DFT results

With DFT-r2SCAN, we obtain for CuAuZnGeS4 in I-4, #82 (remark: without LO-TO splitting) a highest-frequency Γ mode without LO–TO splitting of 350 1/cm.
Calculations on CuPbAsO4 in P-1, #2 (under biaxial strain of +0.75% in the (001) plane) with DFT-PBEsol (remark: without LO-TO splitting) yield a highest-frequency Γ mode without LO–TO splitting of 784 1/cm.
With PET-OMat-S (machine-learned potential), we obtain for ZrPd2Mg in Fm-3m (remark: without LO-TO splitting) a highest-frequency Γ mode without LO–TO splitting of 251 1/cm.
With DFT-r2SCAN, we obtain for CsKLi2ZrS4 in P2, #3 (remark: without LO-TO splitting) a highest-frequency Γ mode without LO–TO splitting of 450 1/cm.
With r²SCAN+rVV10, we obtain for Sn2PtS3Se3 in Cm, #8 (at 1 GPa) (remark: without LO-TO splitting) a highest-frequency Γ mode without LO–TO splitting of 332 1/cm.
Calculations on beta-mercury(II) sulfide (under biaxial strain of +2% in the (001) plane) with DFT-PBEsol (remark: without LO-TO splitting) yield a highest-frequency Γ mode without LO–TO splitting of 173 1/cm. When HgS (F-43m) is measured, the highest zone-centre phonon is 177 cm⁻¹ (film, optical spectra).
With DFT-r2SCAN, we obtain for TlCdRhBr6 in P312 (on the lattice of TlCdRhCl6) (remark: without LO-TO splitting) a highest-frequency Γ mode without LO–TO splitting of 255 1/cm.
With DFT (LDA), we obtain for 1T-palladium diselenide (+2.25% shear deformation between [0001] and [1-100]) (remark: without LO-TO splitting) a highest-frequency Γ mode without LO–TO splitting of 233 1/cm. In experiments on unstrained PdSe2 (orthorhombic puckered pentagonal layered, Pbca), the highest zone-centre phonon is 271.5 cm⁻¹ (300 K, Raman).
With DFT-HSE06, we obtain for ordered ZnS0.6Se0.2Te0.2 in Imm2, #44 (remark: without LO-TO splitting) a highest-frequency Γ mode without LO–TO splitting of 316 1/cm.
With DFT-r2SCAN, we obtain for ordered BeSnP1.5As0.5 in C2, #5 (remark: without LO-TO splitting) a highest-frequency Γ mode without LO–TO splitting of 563 1/cm.
Calculations on RbLiZrF6 in P312, #149 (lattice fixed to that of CsLiZrF6) with r²SCAN+D3(BJ)-ATM (remark: without LO-TO splitting) yield a highest-frequency Γ mode without LO–TO splitting of 567 1/cm.
With DFT-r2SCAN, we obtain for ZrRu2Sn in Fm-3m, #225 (under biaxial strain of -1% in the (001) plane) (remark: without LO-TO splitting) a highest-frequency Γ mode without LO–TO splitting of 223 1/cm.